First-principles data

Crystal	Space group	Case	observed	Functional	Remark	Result
Nb6WRh	I4/mmm	(100) surface, 11.4 Å film	-	rev-vdW-DF2	-	WF 4.74 eV
(110)-oriented Al2CuNi3 surface	P4/mmm, No. 123	8.2-Å-thick slab	-	DFT-LDA	-	density of states N(E) averaged over approximately EF ± 0.2 eV 0.510 states/eV per atom
ZnCdMgS3	Cm, No. 8	neutral missing Mg atom, 36-atom host supercell, chemical potentials taken from the elemental phases	-	PET-OMat-S (machine-learned potential)	-	formation energy 5.45 eV
Al5Ru6Ti	I4/mmm, No. 139	neutral antisite Al on the Ru sublattice (next to 6 Al and 2 Ti), 24-atom host supercell, chemical potentials taken from the elemental phases	-	LAK	doubtful: it includes the strain energy of another functional's geometry	formation energy -0.05 eV
L12 Fe3Ge	-	Sb on the Ge site, 1 out of 8	-	N12	-	density of states N(E) averaged over approximately EF ± 0.4 eV 1.025 states/eV per atom; spin polarization around the Fermi energy -54.85 %; maximum site-projected spin moment 2.079 Bohr magnetons
Pt2LuYLi2Ge2	P-4m2, No. 115	-	-	r2SCAN meta-GGA	-	average volume per atom 16.8 Å³/atom
(010)-oriented CuPt2Co2 surface	Imm2, No. 44	7.2-Å-thick slab	-	HSE06 hybrid DFT	-	density of states N(E) averaged over approximately EF ± 0.2 eV 0.357 states/eV per atom; spin polarization around the Fermi energy -24.01 %; maximum site-projected spin moment 2.331 Bohr magnetons
MgSr2TeO6	C2/m, No. 12	Bi on the Sr site, 1 out of 6	-	AK13	-	theoretical largest energy gap near the Fermi level 2.694 eV; theoretical E_LUMO − E_HOMO 0.000 eV
ZrPt2S6	C2/m	-	-	SevenNet-l3i5+D3(BJ) (machine-learned potential)	-	shear modulus (VRH average) 22.24 GPa; isotropic Young's modulus in the Voigt–Reuss–Hill (VRH) scheme 58.74 GPa; Poisson's ratio (Hill) 0.321
Au2Pd9Mn	P4/mmm, No. 123	Zn on the Au site, 1 out of 4	-	HSE06 hybrid DFT	doubtful	net μ_spin per cell 13.74 Bohr magnetons
(110)-oriented MgSO4 surface	I41/amd, No. 141	11.6-Å-thick slab	-	r2SCAN meta-GGA	-	surface energy γ 0.55 J/m2
V7Mo2	C2/m	(100) surface, 4.5 Å film	-	r2SCAN meta-GGA	-	theoretical band gap Eg 0.00 eV
(100)-oriented Ga3ZnCa surface	I4mm, No. 107	4.1-Å-thick slab	-	r2SCAN meta-GGA	-	density of states N(E) averaged over approximately EF ± 0.2 eV 0.447 states/eV per atom
RbLiO	Pnma	-	-	N12-SX	-	theoretical band gap Eg 3.96 eV
Ag2Pd9Cr	P4/mmm, No. 123	Cd on the Pd site (site 1 of 4), 1 out of 18	-	HSE06 hybrid DFT	not the ground state; doubtful	net μ_spin per cell 4.819 Bohr magnetons
(010)-oriented Zn6Ni5Co surface	Cmmm, No. 65	5.8-Å-thick slab	-	DFT (PBEsol)	-	surface energy γ 1.91 J/m2
AgAu2Y3CdMg2	Amm2, No. 38	-	-	HSE06 hybrid DFT	-	theoretical band gap Eg 0.00 eV
Ir3Ru3W2	P-6m2, No. 187	Ta on the W site (site 1 of 2), 1 out of 6	-	MACE-MPA-0 (machine-learned potential)	-	substitution energy E_sub -0.83 eV
Nb2CoSi2	C2/m	(100) surface, 8.4 Å film	-	HSE06 hybrid DFT	-	WF 3.97 eV
(110)-oriented Co2Si surface	Pnma, No. 62	4.4-Å-thick slab	-	MACE-MPA-0 (machine-learned potential)	-	surface energy γ 2.42 J/m2
Li4Cl3Br	Pm-3m, No. 221	Ag on the Li site (next to 6 Cl), 1 out of 16	-	HSE06 hybrid DFT	-	theoretical largest energy gap near the Fermi level 5.791 eV; theoretical E_LUMO − E_HOMO 5.791 eV
Ni2FeGeO6	R3, No. 146	Si on the Ge site, 1 out of 4	-	DFT (PBEsol)	-	density of states N(E) averaged over approximately EF ± 0.4 eV 0.392 states/eV per atom; spin polarization around the Fermi energy -39.64 %; net μ_spin per cell 24 Bohr magnetons; maximum site-projected spin moment 3.691 Bohr magnetons
(11-20)-oriented Hf4C2SiGe surface	P-6m2, No. 187	4.9-Å-thick slab	-	HSE06 hybrid DFT	-	density of states N(E) averaged over approximately EF ± 0.2 eV 0.515 states/eV per atom
(010)-oriented GaCuAu4 surface	Cmmm, No. 65	10.9-Å-thick slab	-	HISS+SOC	-	theoretical band gap Eg 0.00 eV
Ti2ZnGa	P4/mmm	neutral Ga-on-Ti antisite, 32-atom cell	-	DFT (PBEsol)	-	density of states N(E) averaged over approximately EF ± 0.4 eV 0.807 states/eV per atom
Be2NaRb3F8	P-3m1, No. 164	neutral missing F atom (5-fold site), 28-atom host supercell, chemical potentials taken from the elemental phases	-	HSE06 hybrid DFT	doubtful: it includes the strain energy of another functional's geometry	formation energy 7.03 eV
ZnSc3N	R-3c, No. 167	-	-	DFT (PBEsol)	-	formation energy -1.07 eV/atom
(100)-oriented Cd3Mg2Te5 surface	Imm2, No. 44	6.9-Å-thick slab	Cd0.6Mg0.4Te (alloy, F-43m): band gap 2.35 eV (film, 5 K)	WC	-	theoretical band gap Eg 2.02 eV
GaKSe2	C2/c, No. 15	-	-	DFT (PBEsol)	-	electron effective mass m* 0.24 m_0
fluorite-type PtSn2	Fm-3m	Nb substituting for Pt, 1 in 8	-	HSE06 hybrid DFT	-	density of states N(E) averaged over approximately EF ± 0.4 eV 0.362 states/eV per atom
(110)-oriented NiCoAs surface	F-43m, No. 216	7.6-Å-thick slab	-	r2SCAN+rVV10	-	density of states N(E) averaged over approximately EF ± 0.2 eV 0.841 states/eV per atom
Al2Sr3Ge2	Immm, No. 71	-	-	r2SCAN meta-GGA	-	cell parameter a 4.234 Å; unit-cell edge length b 4.872 Å; cell parameter along the c axis 19.23 Å; theoretical density 3.869 g/cc; mean NN distance 2.905 Å; shortest interatomic distance d_min 2.551 Å